Benchmark for Cd3(BO3)2 (Pnnm)

Volume
- lab: 11.70 Å³/atom (290 K, diffraction)
- calculated, r²SCAN: 11.79 Å³/atom
- calculated, HSE: 11.83 Å³/atom